Simulation summary

Q: What does SevenNet-l3i5 (machine-learned potential) give for tetragonal F1 Nb4 O5 Rb1 (space group P4/mmm)?
A: The lowest optical phonon at the zone centre (negative if imaginary) is 78.92 cm⁻¹.

Q: What does DFT-PBE give for hexagonal Hf1 Mo1 N2 (space group P-6)?
A: The energy of formation is -1.10 eV/atom.

Q: What does SevenNet-0 (machine-learned potential) give for monoclinic Al3 Ga1 O8 Zn2 (space group Cm) (+2.4% biaxial strain in the (100) plane)?
A: The volume is 10.6 Å³/atom.

Q: What does DFT-PBEsol give for orthorhombic Hf1 Ni1 Si2 (space group Pmma)?
A: The density of states within about 0.2 eV of the Fermi level is 0.438 states/eV per atom.

Q: What does DFT-PBEsol give for rutile SnO2 (space group P42/mnm) (-1.2% biaxial strain in the (110) plane)?
A: The energy relative to the unstrained cell is 6.041 meV/atom and the mean in-plane stress, positive in tension is -6.595 GPa.

Q: What does revPBE give for B2 RuAl (space group Pm-3m)?
A: The density of states within about 0.2 eV of the Fermi level is 0.839 states/eV per atom and the mean Fermi velocity is 5.237 10⁵ m/s.

Q: What does DFT-PBE give for orthorhombic Ge2 Lu1 Mn1 (space group Cmmm)?
A: The largest spin moment on one atom is 2.030 μB.

Task: estimate the B3LYP result for orthorhombic Ba3 Hf1 O9 Sn2 (space group Cmmm).
Answer: calculated smallest direct gap 4.435 eV

Task: estimate the r2SCAN+rVV10 result for hexagonal Al2 Cd1 O6 Sn1 (space group P-6m2).
Answer: density of states within about 0.2 eV of the Fermi level 0.099 states/eV per atom

Task: estimate the DFT-PBEsol result for Pt6GeSi2 (space group P31m) (+2.25% biaxial strain in the (0001) plane, other dimensions held) (remark: doubtful: the cells may differ in a second way, such as a distortion that only some of them made, so their differences needn't come from the stated change).
Answer: energy relative to the unstrained cell 15.55 meV/atom

Task: estimate the DFT-PBEsol result for tetragonal YC2 (space group I4/mmm) (remark: without LO-TO splitting).
Answer: top optical phonon 1639 cm-1

Q: What does r2SCAN+rVV10 give for As4Sb2STe8 (space group C2/m)?
A: The density is 6.106 g/cm³, the mean distance to the nearest neighbour is 2.845 Å, the lattice constant a is 20.07 Å, the lattice constant b is 4.073 Å, the lattice constant c is 13.80 Å and the β of the conventional cell is 129.7 °.

Q: What does DFT (LDA) give for HfTaNb2N4 (space group P2/m)?
A: The density of states within about 0.2 eV of the Fermi level is 0.380 states/eV per atom.

Q: What does GLLB-SC give for AgCl (space group F-43m) (+2% uniaxial strain along [110])?
A: The calculated smallest direct gap is 3.109 eV.
In the lab, unstrained AgCl (Fm-3m) shows a smallest direct gap of 5.15 eV.

Task: estimate the HSE03 result for an ultrathin sheet of S2 Ti1 (on the lattice of TiSe2).
Answer: electron affinity 5.54 eV

Q: What does DFT (r2SCAN) give for HfTe2 (space group P-3m1)?
A: The density of states within about 0.2 eV of the Fermi level is 0.226 states/eV per atom and the mean Fermi velocity is 4.690 10⁵ m/s.

Task: estimate the rev-vdW-DF2 result for rhombohedral Ge3 Sc2 Te6 (space group R3m).
Answer: lattice constant a 4.087 Å, lattice constant c 64.97 Å, density 5.691 g/cm³ and mean distance to the nearest neighbour 2.838 Å

Task: estimate the RPBE result for orthorhombic O6 Si2 Sn1 (space group C222).
Answer: volume 16.7 Å³/atom

Task: estimate the r2SCAN+D3(BJ)-ATM result for tetragonal SnO.
Answer: volume 17.3 Å³/atom
In the lab, it shows a volume of 17.48 Å³/atom (diffraction).

Q: What does DFT-PBE give for rhombohedral ordered Mg0.5Zn0.5Se (space group R-3m)?
A: The lattice constant a is 3.850 Å, the lattice constant c is 18.84 Å, the density is 5.100 g/cm³, the mean distance to the nearest neighbour is 2.707 Å, the shortest distance from Se to its first shell of neighbours is 2.693 Å and the longest distance from Se to its first shell of neighbours is 2.751 Å.

Task: estimate the DFT-PBE result for monoclinic Cr1 Lu2 Nd1 Se6 (space group P21/m).
Answer: volume 24.2 Å³/atom

Task: estimate the DFT-PBEsol result for tetragonal Bi1 Zn2 (space group I41/amd).
Answer: lowest optical phonon at the zone centre (negative if imaginary) 38.76 cm⁻¹

Task: estimate the PET-OMAD-S+D3(BJ) (machine-learned potential) result for trigonal Al2 Ga5 In1 S8 (space group P3m1).
Answer: bulk modulus 42 GPa

Task: estimate the DFT-PBE result for an ultrathin sheet of Ga1 In1 Se3 (-2% uniaxial strain in its plane, at right angles to a shortest lattice vector).
Answer: energy relative to the unstrained cell 2.394 meV/atom and uniaxial stress, positive in tension -1.349 N/m